Simulation summary

Task: estimate the evGW0@r2SCAN result for Ag2Cu2TiS4 (I-42m).
Answer: computed band gap 2.19 eV

Task: estimate the HSE06 result for dinickel boride (P6<sub>3</sub>/mmc, #194) (fixed Pt<sub>2</sub>B cell).
Answer: density of states within about 0.2 eV of the Fermi level 0.307 states/eV per atom

Q: What does r2SCAN give for RuFe<sub>2</sub>Mn (I4/mmm, #139)?
A: The elastic Debye temperature is 584.4 K.

Task: estimate the r2SCAN result for LaYPtZn (Amm2).
Answer: phonon-limited resistivity at 300 K 62.8 μΩ cm

Q: What does r2SCAN give for LiAlI4 (I-4)?
A: The lowest optical phonon at the zone centre (negative if imaginary) is 31.12 cm⁻¹.

Q: What does PET-OMAD-S (machine-learned potential) give for MoTa<sub>2</sub>Nb (F-43m, #216)?
A: The longitudinal speed of sound in a polycrystal is 4.175 km/s, the transverse speed of sound in a polycrystal is 1.648 km/s and the elastic Debye temperature is 216.5 K.

Q: What does rVV10 give for SnTi<sub>2</sub>S<sub>6</sub> (P-3m1, #164) (remark: doubtful: the gap is so narrow that the bands may be inverted)?
A: The hole mass (harmonic mean over directions) is 0.681 m_e.

Q: What does HSE06 give for AgYSe<sub>2</sub> (P2/m, #10) (fixed YAgS<sub>2</sub> cell)?
A: The computed smallest direct gap is 2.484 eV.

When N2 (Pa-3) is measured, the optical gap is 8.5 eV (film, 6 K, VUV absorption).
Task: estimate the HSE06+D3(BJ) result for nitrogen (Immm, #71) (P = 6 GPa).
Answer: computed band gap 8.20 eV

Q: What does r2SCAN give for PbGa<sub>4</sub> (I4/m, #87)?
A: The formation energy is 0.14 eV/atom.

Task: estimate the HSE06 result for HgCd3SeTe3 (R3m).
Answer: computed band gap 0.50 eV

Q: What does r2SCAN give for NaRbTeBr<sub>4</sub>Cl<sub>2</sub> (C2, #5)?
A: The lowest optical phonon at the zone centre (negative if imaginary) is 14.65 cm⁻¹.

Q: What does evGW@r2SCAN give for lanthanum yttrium oxide (P-3m1, #164) (P = 7.5 GPa)?
A: The computed smallest direct gap is 6.107 eV.

Q: What does PET-OMAD-S (machine-learned potential) give for Al<sub>2</sub>Ag<sub>2</sub>Se<sub>3</sub>Te (C2, #5)?
A: The lowest optical phonon at the zone centre (negative if imaginary) is 23.26 cm⁻¹.

Q: What does HSE12 give for SnAl<sub>3</sub> (Pm-3m, #221) (remark: doubtful)?
A: The mean Fermi velocity is 13.58 10⁵ m/s.

Task: estimate the MACE-MPA-0 (machine-learned potential) result for In3GaNAs3 (R3m).
Answer: volume 25.0 Å³/atom

Measurements on Mn3Ge (D0_22, I4/mmm) find a saturation moment per atom of 0.23 μB (298 K, composition Mn3.4Ge).
Q: What does HSE06 give for Cu3Au-type Mn<sub>3</sub>Ge?
A: The net magnetic moment is 3.21 μB/atom.

Task: estimate the HSEsol+SOC result for In<sub>2</sub>AlMgSr<sub>2</sub> (Cm, #8) (under uniaxial strain of +2.25% in the [010] direction).
Answer: density of states within about 0.2 eV of the Fermi level 0.343 states/eV per atom, energy relative to the unstrained cell 3.080 meV/atom and uniaxial stress, positive in tension 1.406 GPa

Q: What does r2SCAN give for SnNi<sub>2</sub>Zr (P6<sub>3</sub>/mmc, #194) (fixed ZrNi<sub>2</sub>Al cell)?
A: The mean distance to the nearest neighbour is 2.519 Å and the mean distance from the Sn site to its 6 nearest neighbours is 2.469 Å.

Task: estimate the PBEsol result for Au<sub>3</sub>Na<sub>3</sub>H<sub>4</sub>F<sub>2</sub> (Cm, #8).
Answer: lowest optical phonon at the zone centre (negative if imaginary) 15.66 cm⁻¹, mean electronic relative permittivity 5.303 and long-wavelength refractive index (mean over directions) 2.303

Q: What does AM05 give for In<sub>3</sub>MgSr<sub>2</sub> (Cm, #8)?
A: The formation energy is -0.46 eV/atom.

Q: What does HSE06 give for In2SeBrCl3 (Fmm2)?
A: The highest zone-centre vibration of the computed cell is 253.9 cm⁻¹ and the energy of mixing from In2SeCl4 and In2SeBr4 in the I4/mmm structure is 1.837 meV/atom.

When unstrained SiO2 (C2221) is measured, the volume is 15.08 Å³/atom (diffraction).
Task: estimate the PBEsol result for silicon dioxide (C222<sub>1</sub>, #20) (under uniaxial strain of +3% in the [001] direction).
Answer: volume 15.8 Å³/atom

Task: estimate the HSE06 result for AlLaSeS (Pm, #6) (-1.6% equibiaxial strain in (001)).
Answer: longest distance from La to its first shell of neighbours 3.254 Å

Q: What does vdW-DF3-opt1 give for ZnPd<sub>5</sub>P (P4/mmm, #123)?
A: The formation energy is -0.48 eV/atom.

Experiment gives unstrained LiZnAs (F-43m) a band gap of 1.5 eV (direct).
Q: What does HSE06 give for half-Heusler lithium zinc arsenide (F-43m, #216) (under uniaxial strain of -2% in the [110] direction)?
A: The computed smallest direct gap is 1.582 eV.

Q: What does HSE06 give for NbAlMg<sub>2</sub>O<sub>6</sub> (Fm-3m, #225)?
A: The onset of strong absorption (10 per μm) is 5.088 eV, the reflectance at 589 nm is 11.31 %, the refractive index at 589 nm is 2.013, the extinction coefficient at 589 nm is 0.000, the refractive index at 193 nm is 2.468 and the extinction coefficient at 193 nm is 1.458.

Task: estimate the HSE06 result for Rb2AgAsF6 (Fm-3m) (remark: doubtful: it includes the strain energy of another functional's geometry).
Answer: formation energy -2.20 eV/atom

Q: What does PBEsol give for GaIn<sub>6</sub>P<sub>7</sub> (R3m, #160) (remark: without LO-TO splitting)?
A: The highest zone-center phonon frequency is 357 cm-1.

Q: What does r2SCAN give for In4NSb2As (Pmm2)?
A: The mean distance from Sb to its 4 nearest neighbours is 2.782 Å.

Q: What does PBEsol give for Ti<sub>3</sub>NbC<sub>2</sub>Si<sub>2</sub> (Pmm2, #25) (remark: without LO-TO splitting)?
A: The highest zone-center phonon frequency is 694 cm-1.

Task: estimate the LDA result for TlScSSe (P-6m2, #187).
Answer: formation energy -1.37 eV/atom